{"formula": "PdCd2", "sg": "I4/mcm, tetragonal", "xc": "WC", "enthalpy of formation [eV/atom]": -0.3}
{"formula": "Zr2HfCN2", "sg": "P3m1, trigonal", "xc": "DFT-PBE", "enthalpy of formation [eV/atom]": -1.5}
{"formula": "ruthenium aluminide", "sg": "R-3m, rhombohedral", "lab value": "RuAl (Pm-3m): formation enthalpy = -109 kJ/mol (calorimetry)", "xc": "PET-OMat-S (machine-learned potential)", "enthalpy of formation [eV/atom]": -0.4}
{"formula": "Au5Pd3Sn8", "sg": "P-3m1", "xc": "DFT-PBEsol", "enthalpy of formation [eV/atom]": -0.3}
{"formula": "BTaC2", "sg": "P3m1, trigonal", "xc": "TPSS", "remark": "doubtful: it includes the strain energy of another functional's geometry", "enthalpy of formation [eV/atom]": 0.6}
{"formula": "SrCaPI", "sg": "P4/mmm", "xc": "DFT-PBE", "remark": "doubtful: it includes the strain energy of another functional's geometry", "enthalpy of formation [eV/atom]": -1.2}
{"formula": "GaAlO3", "sg": "R3c, rhombohedral", "xc": "SevenNet-0+D3(BJ) (machine-learned potential)", "enthalpy of formation [eV/atom]": -2.5}
{"formula": "rutile-type silicon dioxide", "lab value": "formation enthalpy = -874.4 kJ/mol, or -3.0207 eV/atom (stishovite, 298 K)", "xc": "DFT-PBEsol", "enthalpy of formation [eV/atom]": -2.8}